Calculated properties

formula  space group  system  theory  remark  result  measured
ordered ZnSi0.5Ge0.5Se3  R3  uniaxial strain ∥ [0001]: +0.75%  r2SCAN+D3(BJ)  -  energy relative to the unstrained cell 0.137 meV/atom; uniaxial stress, positive in tension 0.262 GPa  -
In5NAs3Sb  R3m  -  r²SCAN  -  volume 27.0 Å³ per atom  -
GeSi2  P3m1  -  r2SCAN+SOC  -  volume 20.9 Å³ per atom  -
Ag2CdSiSeTe3  Cm  ε_biax = -1.2% in the (100) plane  DFT-LDA  doubtful: the gap is so narrow that the bands may be crossed or inverted  calculated smallest direct gap 0.159 eV  -
Mn-Ru-Bi compound MnRuBi4  P2/m  -  PBEsol+SOC  not the ground state  density of states within about 0.2 eV of the Fermi level 0.621 states/eV per atom; largest spin moment on one atom 2.716 μB; largest orbital moment on one atom, in size 0.083 μB  -
Ru3PtGeSi3  P4mm  -  r2SCAN+SOC  -  density of states within about 0.2 eV of the Fermi level 0.374 states/eV per atom  -
iridium oxide (IrO2)  P42/mnm  uniaxial strain ∥ [100]: -1%  GGA-PBEsol  -  volume 10.5 Å³ per atom  unstrained IrO2 (P42/mnm): volume 10.68 Å³/atom (diffraction)
ordered Cd0.5Hg0.5Se0.25Te0.75  P3m1  -  DFT-LDA  doubtful: it includes the strain energy of another functional's geometry  formation energy -0.25 eV per atom  -
Nb4CN3  Fmm2  -  OFR2  -  formation energy -1.16 eV per atom  -
ordered Hf0.25Ti0.25Zr1.5Pd  I4mm  -  PET-OMat-S (machine-learned potential)  -  transverse speed of sound in a polycrystal 2.077 km/s; elastic Debye temperature 258.2 K  -
Au3TaSSe3  R3m  -  r2SCAN+D3(BJ)-ATM  -  calculated band gap 0.67 eV  -
ordered InP0.25As0.25Sb0.5  P-4m2  -  GGA-PBEsol  -  lowest optical phonon at the zone centre (negative if imaginary) 36.21 cm⁻¹  -
Sn3SeS5  R3  -2.25% uniaxial deformation along [11-20], cell otherwise fixed  r2SCAN+D3(BJ)  -  energy relative to the unstrained cell 5.076 meV/atom; uniaxial stress, positive in tension -3.133 GPa  -
MgScAu2  P63/mmc  -  r2SCAN+SOC  -  formation energy -0.78 eV per atom  -
ordered Al2Sb0.5As0.5Bi  I-4  -  PBE0  -  volume 28.7 Å³ per atom  -
tetragonal MgH2  -  -  GGA-PBEsol  without LO-TO splitting  highest zone-center phonon frequency 1485 cm⁻¹  -
copper nickel tin antimonide (Cu4Ni2Sn3Sb3)  R32  ε_biax = +1% in the (11-20) plane  HSE  -  calculated band gap 0.00 eV  -
ScBrCl2  P1  -  GW (G0W0@HSE06)  -  calculated band gap 6.35 eV  -
Rb3O4F  I4/mmm  -  r²SCAN  -  volume 20.2 Å³ per atom  -
Nb-Ir compound NbIr3  Pm-3m  pressure: 2 GPa  GGA-PBEsol  -  calculated band gap 0.00 eV  -
NbAu4  I4/m  -1.6% uniaxial strain along [001]  r²SCAN  -  lowest optical phonon at the zone centre (negative if imaginary) 75.42 cm⁻¹  -
L12 CoPt3  -  shear strain of +2.4% between the [110] and [001] directions  r²SCAN  -  density of states within about 0.2 eV of the Fermi level 0.794 states/eV per atom; mean Fermi velocity 4.159 10⁵ m/s; spin polarisation near the Fermi level -13.48 %; largest spin moment on one atom 2.282 μB; energy relative to the unstrained cell 3.199 meV/atom; shear stress 2.963 GPa  unstrained CoPt3 (L1_2 ordered, Pm-3m): ordered moment 1.64 μB (for Co, bulk, chemically ordered, polarized neutron scattering)
ordered HgS0.4Se0.4Te0.2  R3m  -  vdW-DF-C09  -  volume 29.0 Å³ per atom  -
As2Se3  Pnma  -  r2SCAN+D3(BJ)  without LO-TO splitting  highest zone-center phonon frequency 281 cm⁻¹  -